DFT results

* Pb2NiTeO6 (space group R-3): r2SCAN+U heat of formation -1.3 eV per atom
* defect chalcopyrite zinc thiogallate: HSEsol calculated Eg^dir 3.53 eV, D_calc 3.87 g/cm^3, energy relative to competing phases -31 meV per atom [lab value: density 3.8 g/cm³ (defect chalcopyrite, structure uncertain)]
* lutetium oxysulfate (space group I-42m): r2SCAN+rVV10 mean atomic volume 12 A^3/atom
* vanadium(III) fluoride (space group Fd-3m): DFT (r2SCAN) mean atomic volume 17 A^3/atom [lab value: VF3 (R-3c): volume 12.95 Å³/atom (diffraction)]
* Pb2MnF6 (space group C2/m): DFT (r2SCAN) magnetic moment per atom 0.0 μB per atom
* TmAgTe2 (space group I4_1/amd): r2SCAN+rVV10 D_calc 7.81 g/cm^3, energy relative to competing phases 77 meV per atom [lab value: TmAgTe2 (trigonal, CuScS2 type, P3m1): density 7.93 g/cm³ (X-ray)]
* TaMoSe4 (space group Pm): r2SCAN+rVV10 magnetic moment per atom 0.0 μB per atom
* SrCaGa3Al (space group P3m1): DFT (r2SCAN) mean atomic volume 23 A^3/atom
* solid hydrogen peroxide (H2O2): DFT (r2SCAN) magnetic moment per atom 0.0 μB per atom
* Ti2Cu4Sn3 (space group P3m1): DFT (r2SCAN) mean atomic volume 18 A^3/atom
* EuSn3 (space group Pm-3m): DFT (PBE) mean atomic volume 27 A^3/atom
* NdRh6InB2 (space group Fm-3m): DFT (r2SCAN) energy relative to competing phases 31 meV per atom, Fermi-level density of states 0.64 per eV per atom
* LiGaS2 (space group I-42d): an optimally tuned hybrid with spin-orbit coupling calculated band-gap energy 5.1 eV [lab value: LiGaS2 (orthorhombic Pna21): band gap 4.15 eV (single crystal, optical absorption)]
* LiHfSn (space group P6_3/mmc): DFT (r2SCAN) heat of formation -0.4 eV per atom
* DyScS3 (space group R32): hybrid DFT (HSE06) (remark: 4f levels left out) calculated band-gap energy 2.9 eV
* Y6WO12 (space group R-3): DFT (r2SCAN) calculated Eg^dir 3.55 eV
* PrLuTe3 (space group Cmcm): DFT (PBE) heat of formation -1.4 eV per atom
* Cs2NaWBr6 (space group Fm-3m): r2SCAN+rVV10 heat of formation -1.4 eV per atom
* Zr2Ir6B (space group Fm-3m): DFT (r2SCAN) heat of formation -0.9 eV per atom
* ordered ZnSe0.5S0.5 (space group P6_3mc): DFT (r2SCAN) heat of formation -0.9 eV per atom
* Na5Cr3O8 (space group C2): r2SCAN+U heat of formation -2.0 eV per atom
* thallium(I) orthovanadate (space group Imm2): DFT (r2SCAN) heat of formation -1.7 eV per atom
* Tl2TeCl6 (space group P2_1/c): r2SCAN+rVV10 D_calc 4.93 g/cm^3, energy relative to competing phases -47 meV per atom, cohesive energy (E_coh) 2.71 eV per atom
* Ce2OsIr3 (space group P63/mmc): DFT (PBE) shear modulus μ 59.3 GPa, Young's modulus 162 GPa
* RhPS (space group P2_13): DFT (PBE) magnetic moment per atom 0.0 μB per atom
* FeVMoO7 (space group R3): r2SCAN+U D_calc 3.00 g/cm^3, energy relative to competing phases 7 meV per atom
* SrZnGe (space group P-6m2): DFT (r2SCAN) mean atomic volume 25 A^3/atom
* SrAu2F8 (space group I422): hybrid DFT (HSE06) calculated band-gap energy 4.4 eV
* InAlSnCl6 (space group Pna2_1): HSEsol calculated Eg^dir 4.15 eV, D_calc 2.98 g/cm^3, energy relative to competing phases 41 meV per atom
* KMnP (space group P4/nmm): r2SCAN+rVV10 D_calc 3.10 g/cm^3, energy relative to competing phases -137 meV per atom, cohesive energy (E_coh) 3.34 eV per atom
* GdNiSi (space group P-6m2): DFT (PBE) heat of formation -0.8 eV per atom
* iron(II) sulfide (space group P4_2/mnm): DFT (r2SCAN) heat of formation -0.5 eV per atom [lab value: FeS (phase not stated): formation enthalpy -95.06 kJ/mol (298 K)]